Calculated properties

1. Lu$_2$Te$_3$ (R$\bar{3}$), (11$\bar{2}$0) facet, 11.0 Å film: optB88-vdW computed smallest direct gap 1.114 eV
2. Ti5SbP2 (I4/mcm): PBEsol+DMFT largest lasting moment of a d shell in the paramagnet 0.122 μB, largest instantaneous moment of a d shell 1.664 μB
3. Ti$_4$Ag$_7$Au (I4mm): PBEsol density of states within about 0.4 eV of the Fermi level 0.522 states/eV per atom
4. Au$_3$In (Pm$\bar{3}$m), neutral C at an interstitial site, 32-atom cell, Au-rich: r²SCAN (remark: doubtful) formation energy 3.74 eV
5. MgZnS2 (P3m1), (11-20) surface, 9.7 Å film: r²SCAN ionization energy 6.46 eV
6. Ti$_3$Ni$_{13}$ (P$\bar{6}$m2), vanadium at the Ti position (site 1 of 2), 11.1% V: r²SCAN density of states within about 0.4 eV of the Fermi level 0.787 states/eV per atom, spin polarisation near the Fermi level -48.24 %, net spin moment of the cell 9.002 μB, largest spin moment on one atom 0.941 μB
7. L12 Fe$_3$Ga: LDA density of states within about 0.4 eV of the Fermi level 0.917 states/eV per atom, spin polarisation near the Fermi level -13.65 %, largest spin moment on one atom 2.105 μB; vs measured: Fe3Ga (Fm-3m): ordered moment = 1.5 μB (for Fe, 298 K, site A)
8. La$_2$Ni$_2$GeSi (P$\bar{6}$m2), Pt at the Ni position (next to 3 Ge), 1 in 8: HSE06 density of states within about 0.4 eV of the Fermi level 0.621 states/eV per atom
9. Hf$_4$TaSSe$_9$ (P1), neutral Ta-on-Hf antisite defect (site 3 of 4), 30-atom cell, from the pure elements: r²SCAN (remark: doubtful: it includes the strain energy of another functional's geometry) formation energy 1.88 eV
10. TiAl3-type VPt$_3$: PBEsol density of states within about 0.2 eV of the Fermi level 0.931 states/eV per atom, mean Fermi velocity 3.075 10⁵ m/s, spin polarisation near the Fermi level 26.15 %, largest spin moment on one atom 0.489 μB; vs measured: VPt3 (phase not stated): ordered moment = 1 μB (for V, 1.7 K, atomically ordered)
11. CrNi5 (P-62m): SevenNet-l3i5 (machine-learned potential) bulk modulus 236 GPa
12. Fr$_2$RbScF$_6$ (Fm$\bar{3}$m), Ti at the Sc position, 1 in 4: DD-r²SCANH computed gap between filled and empty levels 6.454 eV, net spin moment of the cell 1 μB, largest spin moment on one atom 0.914 μB
13. Au2Cu2SnBi (I4mm), Ag substituting for Au (next to 1 Au, 4 Bi, 4 Cu and 1 Sn), 1 in 10: LDA (remark: doubtful: it includes the strain energy of another functional's geometry) substitution energy 0.33 eV
14. RhTeBr, S at the Br position in a sheet, 1 in 12: mTASK (remark: doubtful) computed widest gap near the Fermi level 1.016 eV
15. HfNb2B4 (Immm): HSEsol computed band gap 0.00 eV
16. BaRu2O6 (Pbam), (010) surface, 10.1 Å film: r²SCAN work function 5.51 eV
17. AuCu (Pm-3m): r²SCAN formation energy -0.05 eV/atom; vs measured: AuCu (AuCu I, P4/mmm): formation enthalpy = -0.0929 eV/atom (298 K)
18. GeSi$_2$ (Pm): GFN1-xTB (tight binding) computed widest gap near the Fermi level 0.401 eV, computed gap between filled and empty levels 0.401 eV
19. Mg4HfSnO8 (F-43m), In substituting for Sn, 1 in 4: PET-OMat-S (machine-learned potential) substitution energy 1.68 eV
20. Hf$_3$S$_5$Te (P3m1), As at the S position (site 3 of 5), 1 in 20: r²SCAN+D3(BJ) lattice constant a 3.674 Å, lattice constant c 18.06 Å, mean distance from the doped site to its 3 nearest neighbours 2.641 Å, change in volume per atom -0.791 %
21. NbPtGe (Pnma), (001) surface, 7.5 Å film: PBEsol computed band gap 0.00 eV; vs measured: bulk NbPtGe (Pnma): band gap = 0 eV (metallic, no gap)
22. Ag$_2$ClBr (Fmm2), (1 1 0) facet, 8.1 Å film: LDA (remark: doubtful: it includes the strain energy of another functional's geometry) surface energy 0.21 J/m2
23. V4AuAlC2 (P-6m2): HSE06 density of states within about 0.2 eV of the Fermi level 0.369 states/eV per atom
24. Pb$_3$SnS$_3$Se (R3m), (11$\bar{2}$0) facet, 4.2 Å film: PBEsol computed smallest direct gap 1.542 eV
25. RbMgBi (P4/nmm), neutral Mg vacancy, 24-atom cell, from the pure elements: HSE06 (remark: doubtful: it includes the strain energy of another functional's geometry) formation energy 2.49 eV
26. MnAlSi (P4/nmm): MACE-MPA-0 (machine-learned potential) elastic constant C44 49.33 GPa, Poisson's ratio (Hill average) 0.303, longitudinal speed of sound in a polycrystal 6.620 km/s, transverse speed of sound in a polycrystal 3.521 km/s, elastic Debye temperature 485.9 K
27. Ti3Nb (Amm2), (010) surface, 4.7 Å film: PBEsol+DMFT largest lasting moment of a d shell in the paramagnet 0.403 μB, largest instantaneous moment of a d shell 1.816 μB, mass enhancement of the quasiparticles 1.299
28. Ca5Ir3O12 (P-62m), In substituting for Ir, 1 in 6: vdW-DF-cx density of states within about 0.4 eV of the Fermi level 0.578 states/eV per atom
29. Co$_2$Ni (I4/mmm), (1 1 0) facet, 5.2 Å film: PBEsol work function 4.93 eV
30. TlAlI4 (P21/c), neutral He interstitial, 24-atom cell, from the pure elements: revTPSS (remark: doubtful: it includes the strain energy of another functional's geometry) formation energy 0.05 eV
31. Mn4Co3Ni (I4/mmm), (100) surface, 8.0 Å film: HSE06 (remark: doubtful: it includes the strain energy of another functional's geometry) surface energy 1.32 J/m2
32. Ba$_2$GeO$_2$S$_2$ (P2$_1$/m), (0 1 0) facet, 12.2 Å film: r²SCAN+D3(BJ) electron affinity 2.37 eV